Calculated properties

Calculations on SrCaAu2Al2 (P-3m1) with r2SCAN yield a volume of 24 Å3/atom. With PET-OMAD-S (machine-learned potential), we obtain for AlTa2C MAX phase a volume of 14 Å3/atom. Calculations on Zn2Hg2CdSe5 (I-4m2) with r2SCAN yield a volume of 27 Å3/atom. With r2SCAN, we obtain for AuLa2Sr (P4mm) a volume of 35 Å3/atom. With r2SCAN, we obtain for Ag3Y2 (I4/mmm) a volume of 22 Å3/atom. With PET-MAD-S 1.6 (machine-learned potential), we obtain for ScInAl2N4 (P2/m) (at 4 GPa) a volume of 10 Å3/atom. With PET-OMAD-S (machine-learned potential), we obtain for Al3GaN4 (Cm) (under biaxial strain of -1% in the (001) plane) a volume of 11 Å3/atom. Calculations on Al5Ge (Cmmm) with SG4 yield a volume of 16 Å3/atom. Calculations on AlCu2BS4 (I-4) with SevenNet-0 (machine-learned potential) yield a volume of 16 Å3/atom. Calculations on In5N2PAs2 (R3m) (under biaxial strain of +0.8% in the (0001) plane) with HSE06 yield a volume of 22 Å3/atom. Calculations on PbHgCu2Te4 (I-42m) with PET-MAD-S 1.6 (machine-learned potential) yield a volume of 31 Å3/atom. With PBEsol, we obtain for Ga12Ru3Fe (Amm2) a volume of 17 Å3/atom. With PBEsol, we obtain for NbTi2Ge6 (C222) a volume of 16 Å3/atom. Calculations on HgK2Se (Fm-3m) with SevenNet-0 (machine-learned potential) yield a volume of 33 Å3/atom. Calculations on InY4Zn2Al (R-3m) with PBEsol yield a volume of 23 Å3/atom. With PBEsol, we obtain for Ga2CuLiSe2S2 (C2) (under biaxial strain of -2.4% in the (010) plane) a volume of 20 Å3/atom. With MACE-MPA-0 (machine-learned potential), we obtain for ZnRh2Ru (P4/mmm) a volume of 14 Å3/atom. With WC, we obtain for SnGe (P-6m2) a volume of 28 Å3/atom. Calculations on CdKCl2Br (P4/mmm) with LDA yield a volume of 28 Å3/atom. When As2O3 (P21/c) is measured, the volume is 15.30 Å³/atom (diffraction). With BEEF-vdW, we obtain for diarsenic trioxide (R3m) a volume of 20 Å3/atom. Calculations on Pt3Ba (R-3m) (-3% strain applied along the [11-20] axis) with HSE06 yield a volume of 24 Å3/atom. With HSE06, we obtain for AgHfSc (P21/m) a volume of 21 Å3/atom. With PET-OMAD-S (machine-learned potential), we obtain for RuNb3 (P4/mmm) a volume of 16 Å3/atom. Calculations on PtSn2NbS8 (P2/m) with optPBE-vdW yield a volume of 23 Å3/atom.